Calculated properties

Compound; Symmetry; measured; Functional; Calculated minimum direct band gap [eV]
In2Ga3N5; I-4m2; In2Ga3N5 (alloy, P63mc): band gap = 2.05 eV (film, optical transmission); BEEF-vdW; 0.370